Computed values

compound & space group & case & functional & remark & result & measured \\
\hline
monoclinic Nb$_{7}$Ta$_{2}$ & C2/m, monoclinic & at 2 GPa & HSE06 & - & calculated band gap 0.0 eV & - \\
hexagonal GaAlNi$_{6}$Si$_{4}$ & P6/mmm, hexagonal & - & HISS & - & calculated band gap 0.0 eV & - \\
UCu2Sn2 & P4/nmm & - & PBEsol & - & net magnetic moment 0.5 μB/atom & - \\
cubic CuCo$_{4}$Zr & F$\bar{4}$3m, cubic & tetrahedral spin order & PBEsol & - & mean distance to the nearest neighbour 2.474 Å & - \\
orthorhombic Sn$_{5}$C$_{4}$O & Immm, orthorhombic & under biaxial strain of +1.5% in the (001) plane & HSE06 & - & density of states within about 0.2 eV of the Fermi level 0.128 states/eV per atom; energy relative to the unstrained cell 6.484 meV/atom; mean in-plane stress, positive in tension 4.912 GPa & - \\
tetragonal Tl$_{2}$GeTe & I$\bar{4}$2d, tetragonal & - & PET-OMat-S (machine-learned potential) & - & formation energy 0.0 eV/atom & - \\
rhombohedral Al$_{4}$CuGdGe$_{2}$ & R$\bar{3}$m, rhombohedral & - & PBEsol & - & lowest optical phonon at the zone centre (negative if imaginary) 69.34 cm⁻¹ & - \\
hexagonal CoMoGe & P6$_{3}$mc, hexagonal & at 6 GPa & r2SCAN & - & volume 13 Å³/atom & - \\
rhombohedral AlInSc$_{3}$N$_{5}$ & R3m, rhombohedral & under biaxial strain of -0.75% in the (10$\bar{1}$0) plane & r2SCAN & - & volume 11 Å³/atom & - \\
gamma-manganous sulfide & - & at 4.5 GPa & PBEsol+SOC & not the ground state & density of states within about 0.2 eV of the Fermi level 0.805 states/eV per atom; largest spin moment on one atom 4.026 μB; largest orbital moment on one atom, in size 0.014 μB & MnS (wurtzite, P63mc) at ambient pressure: ordered moment 5 μB (for Mn) \\
tetragonal Pb$_{3}$BaS$_{4}$ & P4/mmm, tetragonal & - & AM05 & doubtful: the cell is unstable against strain in DFT & bulk modulus 55 GPa & - \\
D022 VPt3 & I4/mmm & -1.2% biaxial strain in the (001) plane & r2SCAN & - & net magnetic moment 0.3 μB/atom & unstrained VPt3 (I4/mmm): saturation moment per atom 0.025 μB (4.2 K, high-field magnetization to 150 kOe) \\
Ag2Ga2SSe3 & P1 & P1 order with 50% unlike pairs & PET-OMat-S (machine-learned potential) & - & energy relative to the C2 order 118.4 meV/atom & - \\
trigonal Zr$_{5}$Se$_{6}$Te$_{4}$ & P$\bar{3}$m1, trigonal & - & r2SCAN & doubtful: it includes the strain energy of another functional's geometry & formation energy -1.4 eV/atom & - \\
wurtzite gallium monophosphide & - & +2.25% shear, axes [1$\bar{1}$00] and [11$\bar{2}$0] & LMBJ & - & calculated band gap 2.1 eV & GaP (wurtzite, P63mc): band gap 2.13 eV (nanostructure, 4 K) \\
Ag9Zn & Pmmm & - & PET-MAD-S 1.6 (machine-learned potential) & - & lowest optical phonon at the zone centre (negative if imaginary) 21.31 cm⁻¹ & - \\
W2Ir3Ru3 & P-3m1 & - & MS1 & - & volume 14 Å³/atom & - \\
trigonal Cu$_{2}$ThSb$_{2}$ & P$\bar{3}$m1, trigonal & under biaxial strain of +2.25% in the (0001) plane & r2SCAN & - & volume 24 Å³/atom & - \\
tetragonal Sn$_{2}$Pb$_{2}$STe$_{3}$ & P4mm, tetragonal & - & PBEsol & - & volume 31 Å³/atom & - \\
trigonal Mg$_{3}$STe$_{2}$ & P3m1, trigonal & - & PET-OMAD-S (machine-learned potential) & - & formation energy -1.0 eV/atom & - \\
monoclinic InAu$_{2}$Sb & P2$_{1}$/m, monoclinic & P21/m-type order, 60% pairs of dissimilar atoms & PET-OMat-S (machine-learned potential) & - & energy relative to the Pm order 1.407 meV/atom & - \\
tetragonal Sc$_{4}$Sb$_{2}$PS & P4/mmm, tetragonal & - & HSE06 & - & density of states within about 0.2 eV of the Fermi level 0.229 states/eV per atom; shear modulus (Hill average) 54.69 GPa; Young's modulus (Hill average) 135.0 GPa; elastic constant C11 194.3 GPa; elastic constant C12 28.40 GPa; elastic constant C13 30.82 GPa & - \\
rhombohedral HfZnO$_{3}$ & R3c, rhombohedral & - & PET-OMat-S (machine-learned potential) & - & bulk modulus 157 GPa & - \\
rhombohedral NiFe$_{3}$S$_{6}$ & R$\bar{3}$, rhombohedral & - & PET-OMat-S (machine-learned potential) & - & lowest optical phonon at the zone centre (negative if imaginary) -108.7 cm⁻¹ & - \\
trigonal CoCdCsH$_{6}$ & P312, trigonal & at 12 GPa & rSCAN & doubtful & hole mass (harmonic mean over directions) 1.986 m_e & - \\
TiTa4Co5 & P4/mmm & - & PBEsol & - & formation energy -0.2 eV/atom & - \\
orthorhombic ZnNiCoZr & F222, orthorhombic & under biaxial strain of -3% in the (110) plane & PET-OMat-S (machine-learned potential) & doubtful: it relaxed to a cell whose proportions differ from the given one's by over 8% & volume 14 Å³/atom & - \\
monoclinic SnZrPb$_{2}$O$_{6}$ & Pm, monoclinic & under biaxial strain of -0.75% in the (001) plane & r2SCAN & - & volume 14 Å³/atom & - \\
NbSn2S6 & R-3 & - & r2SCAN+rVV10 & - & volume 23 Å³/atom & - \\
trigonal Hf$_{5}$S$_{2}$Se$_{6}$Te$_{2}$ & P3m1, trigonal & under biaxial strain of +2.4% in the (0001) plane & LDA & - & density of states within about 0.4 eV of the Fermi level 0.221 states/eV per atom & - \\
cubic InRhFeHf & F$\bar{4}$3m, cubic & cell parameters taken from HfFeRhAl & PBEsol & - & net magnetic moment 0.0 μB/atom & - \\
monoclinic Ni$_{2}$Ru$_{2}$CoRh & Cm, monoclinic & at 16 GPa & r2SCAN & doubtful & volume 12 Å³/atom & - \\